Calculated properties

At the r²SCAN level, NaAgAl3Si (P4/nmm) shows an energy of formation of -0.07 eV/atom.
According to GGA-PBEsol, BaGe2Pd2 (I4/mmm, tetragonal) has a shear modulus of 23 GPa and a Young's modulus of 61 GPa.
According to r²SCAN, BaO3Tc (Pm-3m, cubic) has an energy of formation of -2.42 eV/atom.
According to r²SCAN, Ra8Hg4Sn3Bi (Pmm2) has a density of 7.69 g/cm³, an energy above competing phases of 60 meV/atom, a cohesive energy of 2.24 eV/atom and a states at Fermi level of 0.41 per eV per atom.
At the r2SCAN+U with independent particles and r2SCAN+U's gap level, Fe4O5 (Cmcm) shows an electronic permittivity by independent particles of 6.88, an absorption coefficient at 589 nm of 1.85 per μm and a limiting solar efficiency of a film 30 nm thick of 12.9 %.
At the r2SCAN+rVV10 level, the (013) surface of La2RuN3 (Immm) shows a work function of 3.61 eV.
At the r2SCAN+rVV10 level, Be3Cu2Te4 (Pm, monoclinic) shows an energy of formation of -0.24 eV/atom.
According to MPB, on r2SCAN with the gap of HSE06, GeHfO6Sn (Pna2_1, orthorhombic) (gap: HSE06) has a shortest wavelength at which a waveguide's dispersion is anomalous of 543 nm.
At the r²SCAN level, Na5Cd12In12 (I-43m) shows a computed band gap of 0.00 eV.
According to rev-vdW-DF2, CaBi (P63/mmc) has a volume of 34.3 Å³/atom.
At the Boltzmann equation in r2SCAN level, scheelite-type zirconium germanate (temperature: 300) shows a mean lattice thermal conductivity in r2SCAN at 300 K of 13.2 W/(m K), a lattice thermal conductivity in its worst direction at 300 K by the Boltzmann equation in r2SCAN of 9.53 W/(m K), a ratio of the best direction's lattice thermal conductivity to the worst's at 300 K by the Boltzmann equation in r2SCAN of 1.57, a mean width of the phonons, as a share of their frequency, at 300 K by the Boltzmann equation in r2SCAN of 1.10 % and a share of the lattice thermal conductivity that is tunnelling between modes at 300 K by the Boltzmann equation in r2SCAN of 3.00 %.
At the r2SCAN+rVV10 level, As2Rb2Zr (P-4m2, tetragonal) shows a net moment of 0.00 μB/atom.
At the Boltzmann equation in r2SCAN+U level, Fe3Ge2O8 (C2/m, monoclinic) (temperature: 300) shows a mean width of the phonons, as a share of their frequency, in r2SCAN+U at 300 K of 1.7 % and a share of the lattice thermal conductivity that is tunnelling between modes at 300 K by the Boltzmann equation in r2SCAN+U of 4.36 %.
According to r2SCAN+U, Ba2O6VW (Fm-3m, cubic) has a largest atomic moment of 2.04 μB, a magnetisation of 0.00 T and a lead of parallel spins over the best other order of -63 meV per magnetic atom.
At the r²SCAN level, the (01-13) surface of Al3Ti4N7 (P3m1) shows a surface energy of 1.74 J/m2.
According to r2SCAN+rVV10, the (01-13) surface of HgSbP (P3m1) (remark: perhaps lowered by a distortion) has a surface energy of 0.40 J/m2.
At the r²SCAN level, CCd2Ga (P-31m, trigonal) shows a density of 6.83 g/cm³, an energy above competing phases of 73 meV/atom, a cohesive energy of 3.08 eV/atom and a states at Fermi level of 0.22 per eV per atom.
According to r2SCAN+rVV10, HgMg2Se4Zn (I-42m, tetragonal) has a density of 5.09 g/cm³, an energy above competing phases of 29 meV/atom and a cohesive energy of 3.09 eV/atom.
At the r2SCAN+rVV10 level, the Hf3Se4Te2 (10-12) surface (P31m, trigonal) shows a surface energy of 0.51 J/m2.
At the GGA-PBEsol level, CaLa2S2Si2 (R-3m, rhombohedral) shows a resistivity at 300 K of a square wire 8 nm wide of 33.2 μΩ cm.
At the Eliashberg theory (on r2SCAN's linear response, with PBEsol's spin-orbit correction) level, Te2Y (Immm, orthorhombic) (spin-orbit: if heavy) shows a coherence length without defects in r2SCAN, with any correction for spin-orbit coupling of 5590 nm and a product of λ and the phonons' mean square energy in r2SCAN, with any correction for spin-orbit coupling of 59 meV².
At the r²SCAN level, the Ir4Si5 (110) surface (P2_1/m, monoclinic) shows a work function of 4.80 eV.
According to r²SCAN, the cubic BaNbO3 (100) surface has a surface energy of 1.27 J/m2.
At the r²SCAN level, Al9C5Mn2N (P3m1, trigonal) shows a density of 3.27 g/cm³, an energy above competing phases of 152 meV/atom, a cohesive energy of 5.06 eV/atom and a states at Fermi level of 0.09 per eV per atom.
According to r²SCAN, MgZr2N3 (C2/m) has a least plasma energy over polarisations of 4.76 eV, a ratio of the second-greatest to the greatest of the three principal plasma energies of 0.95, a share of sunlight that a flat surface absorbs of 51 %, a transmittance of daylight through a film 10 nm thick of 85 %, a plasmonic quality −ε1/ε2 at 633 nm of 0.00 and a reflectance at 633 nm of 12 %.
At the HSE level, Ba2IrMgO6 (Fm-3m, cubic) (temperature: 300) shows a share of the heat-carrying phonons' scattering that is by four-phonon collisions at 300 K by the Boltzmann equation in HSE06 of 8.6 % and a free path beyond which half of the heat is carried at 300 K by the Boltzmann equation in HSE06 of 47.5 nm.
According to r2SCAN+U, BaCo2(AsO4)2 (BCAO) (R-3, rhombohedral) has a volume of 13.1 Å³/atom. In the lab, it shows a volume of 13.08 Å³/atom (293 K, diffraction).
According to r2SCAN+rVV10, the ordered CdSb0.5As1.5 (100) surface (C2, monoclinic) has a surface energy of 0.72 J/m2.
According to r2SCAN, with independent particles, DyHg2Zr (Fm-3m, cubic) has a film's extinction coefficient k at 193 nm of 1.83, a film's refractive index n at 193 nm of 1.38 and a thickness for an optical density of 3 at 193 nm of 60 nm.
According to DD-r2SCANH with spin-orbit coupling, γ-NaAsSe2 (Pc) has a computed band gap of 2.04 eV. Experimentally, it has a band gap of 1.87 eV (gamma, monoclinic Pc, powder, 300 K, diffuse reflectance).
According to HSE, Al2GaGeNO5 (Cm, monoclinic) has a net moment of 0.00 μB/atom.
According to r2SCAN+rVV10, ordered In0.75Al0.25As (P-43m, cubic) has a net moment of 0.00 μB/atom.